DFT results

GeSnSSe in R-3m was studied in HSE03, where its computed energy gap equals 0.0 eV.
Within DFT (PBEsol), YPt2Cu in I4/mmm is found to have a bulk resistivity at room temperature of 10 μΩ cm.
Within PBEsol on HSE06 bands + spin-orbit coupling, trigonal yttrium oxysulfide is found to have a direction-averaged μ_e at room temperature of 50.04 cm²/(V s), an electron mobility (⊥ c, 300 K) of 53.52 cm²/(V s) and a c-axis electron mobility at room temperature of 43.10 cm²/(V s).
Within DFT (LDA), ordered Mg0.4Cd0.2Zn0.4Te in R3m is found to have an average volume per atom of 31 Å³ per atom.
CsCo2P2 in I4/mmm (uniaxial strain ∥ [001]: -0.8%) was studied in DFT (r2SCAN), where its mean ε_trans equals 0.134 %.
Within hybrid DFT (HSE06), WNb5 in C2/m (remark: without LO-TO splitting) is found to have a highest phonon wavenumber at q = 0 (without LO–TO splitting) of 222 cm⁻¹.
Ca3IrC4 in C2/m was studied in DFT (PBEsol), where its near-Fermi-level density of states (DOS, window half-width ≈ 0.2 eV) equals 0.242 states/eV per atom, its shear modulus (VRH average) equals 32.47 GPa, its Hill Young's modulus E_H equals 85.43 GPa, its Poisson's ratio ν_H in the Hill approximation equals 0.316, its longitudinal wave speed c_L in a polycrystal equals 5.024 km s⁻¹ and its transverse acoustic velocity v_T in polycrystalline form equals 2.607 km s⁻¹.
cesium hexachloroantimonate in R-3 ((0001)-plane biaxial strain: +2.4%, cell clamped out of plane) was studied in DFT (PBEsol) (remark: without LO-TO splitting), where its highest phonon wavenumber at q = 0 (without LO–TO splitting) equals 318 cm⁻¹.
Within DFT (LDA), SrSF in C2/m is found to have an electron band mass of 1.85 m_e.
Within DFT (r2SCAN), Sr2Ru2NiIrAs4 in C222 (-3.6% biaxial strain in the (010) plane) is found to have a near-Fermi-level density of states (DOS, window half-width ≈ 0.2 eV) of 0.439 states/eV per atom, a total energy per atom referenced to zero strain of 27.05 meV/atom and an avg. in-plane stress (+ = tension) of -6.434 GPa.
Within HSE06+D3(BJ), Nb2TiSnS8 in P-1 (uniaxial strain ∥ [001]: +3%) is found to have a near-Fermi-level density of states (DOS, window half-width ≈ 0.4 eV) of 0.326 states/eV per atom, a total energy per atom referenced to zero strain of 6.174 meV/atom and an axial stress under uniaxial loading (tensile positive) of 3.452 GPa.
Within DFT (r2SCAN), gallium phosphide in Cmc21 is found to have a shear modulus (VRH average) of 58.25 GPa, a Hill Young's modulus E_H of 143.2 GPa, an ω_max(Γ) of the simulation cell of 375.2 cm⁻¹, a Poisson's ratio ν_H in the Hill approximation of 0.229, a longitudinal wave speed c_L in a polycrystal of 6.332 km s⁻¹ and a transverse acoustic velocity v_T in polycrystalline form of 3.755 km s⁻¹. Experimentally, GaP (F-43m) has a shear modulus of 55.3 GPa (isotropic average of measured elastic constants), a Poisson's ratio of 0.31 (single crystal), a longitudinal speed of sound of 6.32 km/s (298 K) and a transverse speed of sound of 3.75 km/s. Experimentally, GaP (zincblende, F-43m) has a Young's modulus of 142.9 GPa (isotropic polycrystal average).
BaNdN in P4/nmm was studied in DFT (PBEsol), where its maximum spin magnetic moment on a single atom equals 2.889 μB.
Within rev-vdW-DF2, Ti2GaN in R-3m (under an applied pressure of 10 GPa) is found to have an average volume per atom of 12 Å³ per atom.
Within DFT (LDA), HfTi3Si2C6 in P3m1 is found to have a heat of formation of -0.1 eV atom⁻¹.
Within rVV10, Pb2GeO4 in P1 (remark: without LO-TO splitting) is found to have a highest phonon wavenumber at q = 0 (without LO–TO splitting) of 646 cm⁻¹.
Within DFT (LDA), Sr2MnO2Cl2 in I4/mmm (uniaxial strain ∥ [001]: -0.8%) is found to have a computed energy gap of 0.0 eV.
Ag2HOCl in P4mm was studied in r2SCAN+D3(BJ), where its min. optical phonon freq. at Γ (imag. as negative) equals 25.40 cm⁻¹.
Within PET-OMat-S (machine-learned potential), BaYPd2P2 in P-3m1 is found to have a K_0 of 84 GPa.
ordered In0.75Ga0.25Se0.5S0.5 in R3m was studied in r2SCAN+D3(BJ), where its directional harmonic mean hole mass ⟨1/m_h*⟩⁻¹ equals 0.323 m_e.
Within DFT (PBEsol), ordered Sn0.25Si0.25Ge0.5 in Pm (under uniaxial strain of +2% in the [010] direction, other dimensions fixed) is found to have a near-Fermi-level density of states (DOS, window half-width ≈ 0.2 eV) of 0.051 states/eV per atom, a total energy per atom referenced to zero strain of 3.452 meV/atom and an axial stress under uniaxial loading (tensile positive) of 2.207 GPa.
Within hybrid DFT (HSE06), BaSiSe3 in C2/m is found to have a lattice parameter a of 11.52 Å, a unit cell dimension b of 9.406 Å, a c lattice constant of 5.431 Å, a density of 4.553 g/cm3, a mean nearest-neighbour distance of 2.463 Å and a conventional-cell β of 94.30 deg.
Within rSCAN, HfNbC2 in R-3m is found to have a near-Fermi-level density of states (DOS, window half-width ≈ 0.2 eV) of 0.311 states/eV per atom and an average band velocity magnitude at E_F of 6.537 10⁵ m/s.
BaSnHgO2Cl2 in Cm (lattice parameters set to SnPbHgO2Cl2 values) was studied in DFT (PBEsol), where its computed minimum direct band gap equals 2.408 eV.